DFT results

At the r2SCAN meta-GGA level, CaBeF₄ (calcium fluoroberyllate) (space group I4₁/amd) shows a magnetic moment of 0.00 μB per atom.

According to HSE06 hybrid DFT, NaCl-type barium sulfide has a computed band gap of 3.14 eV. As measured, it has a band gap of 3.81 eV (NaCl type, single crystal, 2 K, indirect, X conduction band to Γ valence band).

According to r2SCAN meta-GGA, SnO (tin monoxide) (space group I4₁/a) has a formation energy of -1.35 eV per atom. When SnO (tetragonal, P4/nmm) is measured, the formation enthalpy is -286 kJ/mol, or -1.48 eV/atom.

At the r2SCAN+rVV10 level, the (110) face of AlSbO₄ (aluminum antimonate) (space group P2/c) shows a surface energy of 2.02 J/m².

According to r2SCAN meta-GGA, Al₄Co₂Ca₃Si₇ (space group P3̄m1) has a magnetic moment of 0.00 μB per atom.

At the PET-MAD, by classical dynamics level, AcSrH₅ (space group I4₁md) (element: H, temperature: 600, vacancies: 2) shows a log10 of H's tracer diffusion coefficient (or its upper limit) at 600 K with 2% of its sites empty, in dynamics under a universal potential of -5.29 cm²/s, a log10 of H's ionic conductivity (or its upper limit) at 600 K with 2% of its sites empty, in dynamics under a universal potential of 0.00 S/cm and an activation energy of H's diffusion with 2% of its sites empty, in dynamics under a universal potential of 0.29 eV.

At the r2SCAN meta-GGA level, Cu7Sn2S8 (space group Amm2) shows a formation energy of -0.37 eV per atom.

According to r2SCAN meta-GGA, Hf₃InS₆ (space group P3̄1m) has a magnetic moment of 0.00 μB per atom.

According to DFT (PBE), Lu4ON3 (space group Pm-3m) has a formation energy of -2.05 eV per atom.

According to r2SCAN meta-GGA, the (100) surface of ThNiSi3 (space group I4mm) (remark: on (100), nearest to Ni) has a barrier to splitting gaseous H2 in r2SCAN of 0.23 eV, a barrier to splitting adsorbed H2 in r2SCAN of 0.39 eV and a transition-state energy for splitting H2 in r2SCAN of 0.23 eV.

According to r2SCAN meta-GGA, HgKF₃ (space group R3m) has a density of 5.09 g/cm³ and a cohesive energy of 2.94 eV/atom.

At the DFT (PBE) level, Al₆UTh (space group Fm3̄m) shows a computed band gap of 0.00 eV.

According to r2SCAN+rVV10, RhH₃F₆ (space group R3̄) has a formation energy of -1.69 eV per atom.

According to r2SCAN+rVV10, α-magnesium chloride (space group R3̄m) has an exfoliation energy of 11.1 meV/Å².

At the r2SCAN, with faces that a learned potential relaxed and DFT didn't level, BaLa3Ga6 (space group Amm2) shows a formation energy of a 5 nm particle, from slabs that a learned potential relaxed and DFT didn't of -0.516 eV per atom.

At the DFT (PBE) level, Be₄PtNi₅ (space group P4/nmm) shows a magnetic moment of 0.00 μB per atom.

At the r2SCAN meta-GGA level, MoSi2-type Al₂Fe shows a largest atomic moment of 0.91 μB, a magnetisation of 0.00 T, a size of the spin polarisation at Fermi level of 0.0 % and a lead of parallel spins over the best other order of -17 meV per magnetic atom.

At the r2SCAN+rVV10 level, BaTiO3 (space group Cmcm) shows a density of 5.86 g/cm³, an energy above competing phases of 95 meV/atom and a cohesive energy of 6.53 eV/atom. In the lab, BaTiO3 (P4mm) shows a density of 6 g/cm³ (300 K).

At the DD-RSH-CAM level, delafossite CuScO2 (space group R-3m) shows a computed band gap by DD-RSH-CAM of 4.66 eV. When it is measured, the optical gap is 3.88 eV (3-layer polytype, powder, UV-vis absorption spectra).

According to VASP (HSE06 on PBE+U geometries), the Hg defect in 1e17 cm⁻³ doped Ga₁₄In₂₂N₃₆ of thickness 400 nm has a log10 of the SRH lifetime of -9.22 s, an open-circuit voltage of 0.882 V and a solar efficiency of 8.00 %.

At the r2SCAN meta-GGA level, ScNdTe₃ (space group Cmcm) shows a formation energy of -1.59 eV per atom.

According to r2SCAN+rVV10, ZrGeTe (space group I4/mmm) has a magnetic moment of 0.00 μB per atom.

According to vdW-DF3-opt2, La₂PI₂ (space group P3̄m1) has a formation energy of -1.62 eV per atom.

According to our DFT code (r2SCAN), beryllium-doped BAs with a dopant concentration of 10^19.75 cm⁻³, grown at 900 °C with anion share 1 and a hydrogen partial pressure of 10^0 bar (remark: in holes, at the solubility limit) has a log10 of the doping limit per cm³ of 19.52.